First-principles data

Within PBEsol, Ga replacing Sn (Ga_{Sn}) (site 1 of 2) in trigonal Sn3N4 (space group P31c, #159) (on 1 of 12 sublattice sites) is found to have a max. atomic spin moment ms of 0.219 μ_B. Ag replacing Pd (Ag_{Pd}) in cubic PdSe2 (on 1 of 8 sublattice sites) was studied in MACE-MPA-0 (machine-learned potential), where its energy of substitution equals 0.55 eV. A freestanding sheet of rhombohedral WS2 (2L) was studied in optB88-vdW (remark: doubtful), where its ionization energy equals 5.61 eV. Experiment gives WS2 (R3m) an ionisation energy of 5.74 eV (film, 1 layer). Within WC, F substituting for O in rutile VO2 (space group P42/mnm) (25% F) is found to have a density of electronic states g(E) within roughly 0.4 eV on either side of the Fermi level of 0.466 states/eV per atom, a spin polarization near the Fermi level of 92.69 %, a total magnetization of the cell of 3 μ_B and a max. atomic spin moment ms of 1.516 μ_B. Within HSE06@PBE, Ge-III is found to have a calculated band-gap energy of 0.89 eV. Within WC, monoclinic MoW2GeSi5 (space group Cm, #8) (remark: doubtful) is found to have a density of electronic states g(E) within roughly 0.2 eV on either side of the Fermi level of 0.105 states/eV per atom. Within r2SCAN, Li substituting for Cd in zinc-blende CdTe (space group F-43m) (1 in 16) is found to have an energy of substitution of -0.05 eV. Within PBEsol, a neutral Al vacancy defect (v_{Al}) (next to 6 Al and 6 Ni) in monoclinic Al5Ni3 (space group C2/m, #12) (supercell of 32 atoms) is found to have a density of electronic states g(E) within roughly 0.4 eV on either side of the Fermi level of 0.421 states/eV per atom. Within PBEsol, MgCdZn2O4 (space group Cm) is found to have a closest atom–atom distance of 1.942 Å. trigonal GaAuTe2 (space group P3m1, #156) was studied in PBE, where its density of electronic states g(E) within roughly 0.4 eV on either side of the Fermi level equals 0.317 states/eV per atom. cubic GaPtFeMn (110) (space group F-43m, #216) (thickness t = 8.5 Å) was studied in MACE-MPA-0 (machine-learned potential), where its specific surface energy equals 1.52 J m⁻². A (110) slab of GaMn (parent-cubic {100} orientation, with a thickness of about 9 Å) was studied in WC, where its work function φ equals 4.49 eV. The (100) surface of GdNiSi (space group P4/nmm) (6.0 Å film) was studied in PET-OMat-S (machine-learned potential), where its specific surface energy equals 1.15 J m⁻². cubic SnMg2 (110) (thickness t = 7.1 Å) was studied in PBEsol, where its work function φ equals 4.16 eV. Within r2SCAN, a freestanding sheet of Sn3GeTe2S2Se4 (remark: doubtful: it includes the strain energy of another functional's geometry) is found to have an E_form of -0.25 eV/atom. Within PBE+D3(BJ), Bi replacing S (Bi_{S}) (site 1 of 5) in trigonal W2Nb2S5Se3 (space group P3m1, #156) (on 1 of 15 sublattice sites) is found to have a cell parameter a of 3.252 Å, a c-axis length of 25.06 Å, a mean distance between the dopant and its 3 nearest neighbours of 3.099 Å and a volume change per atom of 1.002 %.